Computed values

r²SCAN, from the optical spectrum gives BaMg$_{2}$Ge$_{2}$ (No. 139) an intraband plasma energy ħω_p of 1.99 eV.
vdW-DF-cx gives BiTeI (P-3m1) a formation energy from the elements of -0.34 eV/atom. In the lab, BiTeI (P3m1) shows a formation enthalpy of -82.58 kJ/mol (298 K, EMF data of Aliev and Babanly 2008).
r²SCAN predicts that marcasite-type cobalt ditelluride has a net magnetization of 0.33 μB/atom.
r²SCAN+rVV10 predicts that Li$_{4}$PdBi$_{5}$ (No. 123) has a current spin polarisation (positive for majority spin) of 0.0 %, an rms Fermi velocity of 11.11 10⁵ m/s, a smallest principal value of the plasma frequency tensor of 2.65 eV, a ρ × λ of 12.8 10⁻¹⁶ Ω m², a resistivity–mean free path product along the most favorable axis of 9.4 10⁻¹⁶ Ω m² and a ρ$_{0λ}$ along the worst transport axis of 45.6 10⁻¹⁶ Ω m².
r²SCAN+rVV10 gives titanium(III) oxide (No. 115) a formation energy from the elements of -3.21 eV/atom. Measurements on Ti2O3 (s-A (low-temperature), R-3c) find a formation enthalpy of -1520.8 kJ/mol, or -3.1525 eV/atom (298 K).
r²SCAN gives CaYCd$_{2}$ (No. 225) a bulk modulus B$_{0}$ of 48 GPa.
r²SCAN+rVV10, averaged at 300 K gives Tl$_{6}$O$_{2}$Se (No. 157) a mean hole effective mass m$_{h}$* of 0.42 m_0.
HSE06 gives SrSnF$_{4}$ (No. 129) a computed direct band gap of 4.54 eV.